intermetallic YTl (R-3m) by DFT-LDA => average DOS within approximately ±0.4 eV of the Fermi level 0.653 states/eV per atom
intermetallic TaW (P4/nmm), 4/4 SL by GGA-PBEsol => average DOS within approximately ±0.4 eV of the Fermi level 0.654 states/eV per atom
ZrTi3C4 (Pm-3m) by GGA-PBE => average DOS within approximately ±0.4 eV of the Fermi level 0.167 states/eV per atom, mixing energy relative to ZrC and TiC in the Fm-3m structure 70.83 meV per atom
RhPt (P4/mmm) by GGA-PBE => average DOS within approximately ±0.4 eV of the Fermi level 1.673 states/eV per atom, mixing energy relative to Pt and Rh in the Fm-3m structure -5.614 meV per atom
HfNb3B8 (P6/mmm) by RPBE => average DOS within approximately ±0.4 eV of the Fermi level 0.289 states/eV per atom
pyrite-type osmium diselenide by GGA-PBE (remark: doubtful) => average DOS within approximately ±0.4 eV of the Fermi level 0.086 states/eV per atom
body-centered cubic potassium by GGA-PBE => average DOS within approximately ±0.4 eV of the Fermi level 0.775 states/eV per atom, G<sub>VRH</sub> 1.24 GPa, E<sub>Hill</sub> 3.34 GPa, elastic stiffness coefficient c<sub>11</sub> 4.12 GPa, elastic stiffness coefficient c<sub>12</sub> 3.45 GPa, elastic stiffness coefficient c<sub>44</sub> 2.72 GPa; vs observed: shear modulus 1.3 GPa (bcc), Young's modulus 3.4 GPa, C11 3.7 GPa (300 K), C12 3.14 GPa (A2, single crystal, 298 K, adiabatic), C44 1.88 GPa (cubic, single crystal, 295 K)
intermetallic Li<sub>5</sub>Mg<sub>3</sub> (Cmmm) by DFT-LDA => average DOS within approximately ±0.4 eV of the Fermi level 0.451 states/eV per atom, G<sub>VRH</sub> 12.05 GPa, E<sub>Hill</sub> 31.11 GPa, max. Γ phonon freq. (computed cell) 345.6 cm⁻¹, ν (Hill average) 0.291, polycrystalline P-wave velocity 5.892 km/s
intermetallic TaMo (Pm-3m) by GGA-PBE => average DOS within approximately ±0.4 eV of the Fermi level 0.719 states/eV per atom, mixing energy relative to Mo and Ta in the Im-3m structure -189.8 meV per atom
cubic tantalum carbide by GGA-PBEsol (remark: doubtful) => average DOS within approximately ±0.4 eV of the Fermi level 0.310 states/eV per atom
intermetallic YAg (R-3m) by LDA (VWN) => average DOS within approximately ±0.4 eV of the Fermi level 0.818 states/eV per atom
Mg5Cd (P-62m) by GGA-PBE => average DOS within approximately ±0.4 eV of the Fermi level 0.344 states/eV per atom
Sc<sub>4</sub>Se<sub>3</sub>N (Pm-3m) by r²SCAN => average DOS within approximately ±0.4 eV of the Fermi level 0.425 states/eV per atom
zirconium scandium nitride (ZrScN<sub>2</sub>) (P4/mmm), 1/1 SL by PBEsol+SOC => average DOS within approximately ±0.4 eV of the Fermi level 0.216 states/eV per atom
tungsten by GGA-PBE => average DOS within approximately ±0.4 eV of the Fermi level 0.474 states/eV per atom, G<sub>VRH</sub> 148.4 GPa, E<sub>Hill</sub> 383.2 GPa, elastic stiffness coefficient c<sub>11</sub> 513.9 GPa, elastic stiffness coefficient c<sub>12</sub> 202.2 GPa, elastic stiffness coefficient c<sub>44</sub> 143.6 GPa; vs observed: shear modulus 150 GPa (soft), Young's modulus 407 GPa (wire), C11 522.4 GPa (single crystal, 300 K), C12 203 GPa (bcc, single crystal), C44 151 GPa (bcc, single crystal, 298 K)
AlB2-type hafnium diboride (P6/mmm) by RPBE => average DOS within approximately ±0.4 eV of the Fermi level 0.089 states/eV per atom